Calculated properties

SrZrSi₂O₇ (P2₁/c); r2SCAN+rVV10 (remark: without LO-TO splitting); highest phonon wavenumber at q = 0 (without LO–TO splitting): 1110 cm-1
Ga₃BN₄ (Cm); r2SCANh (remark: without LO-TO splitting); highest phonon wavenumber at q = 0 (without LO–TO splitting): 838 cm-1
ordered Sr₁.₅Ca₀.₅NCl (Cm); r2SCAN meta-GGA (remark: without LO-TO splitting); highest phonon wavenumber at q = 0 (without LO–TO splitting): 438 cm-1
ScCrTeO₆ (P321); r2SCAN meta-GGA (remark: without LO-TO splitting); highest phonon wavenumber at q = 0 (without LO–TO splitting): 745 cm-1
CuAu-ordered GaAlAs2 (P-4m2); HSEsol (remark: without LO-TO splitting); highest phonon wavenumber at q = 0 (without LO–TO splitting): 382 cm-1
zinc-blende BN; r2SCAN meta-GGA (remark: without LO-TO splitting); highest phonon wavenumber at q = 0 (without LO–TO splitting): 1044 cm-1 [expt.: highest zone-centre phonon = 1055 cm⁻¹ (zinc blende, UV Raman)]
InAl₂N₃ (Cmc2₁); r2SCAN meta-GGA (remark: without LO-TO splitting); highest phonon wavenumber at q = 0 (without LO–TO splitting): 724 cm-1
BaGa₂O₄ (P6₃); r2SCANh (remark: without LO-TO splitting); highest phonon wavenumber at q = 0 (without LO–TO splitting): 819 cm-1
Bi₃AlO₆ (Cmc2₁); r2SCANh (remark: without LO-TO splitting); highest phonon wavenumber at q = 0 (without LO–TO splitting): 767 cm-1
alpha-Sr₃(PO₄)₂; r2SCAN meta-GGA (remark: without LO-TO splitting); highest phonon wavenumber at q = 0 (without LO–TO splitting): 1070 cm-1 [expt.: highest zone-centre phonon = 1071 cm⁻¹ (powder, Raman)]
KHoO₂ (R3̄m); r2SCANh (remark: without LO-TO splitting); highest phonon wavenumber at q = 0 (without LO–TO splitting): 497 cm-1
Rb₆Si₁₀O₂₃ (Amm2); r2SCANh (remark: without LO-TO splitting); highest phonon wavenumber at q = 0 (without LO–TO splitting): 1166 cm-1
Sr₂MgP₂ (Cmc2₁); HSEsol (remark: without LO-TO splitting); highest phonon wavenumber at q = 0 (without LO–TO splitting): 334 cm-1
Ca₃PbSe₄ (Pmmm); HSEsol (remark: without LO-TO splitting); highest phonon wavenumber at q = 0 (without LO–TO splitting): 220 cm-1
Zn₂SiO₄ phase II; r2SCANh (remark: without LO-TO splitting); highest phonon wavenumber at q = 0 (without LO–TO splitting): 938 cm-1
DySbTe₃ (R3m); r2SCAN+rVV10 (remark: without LO-TO splitting); highest phonon wavenumber at q = 0 (without LO–TO splitting): 176 cm-1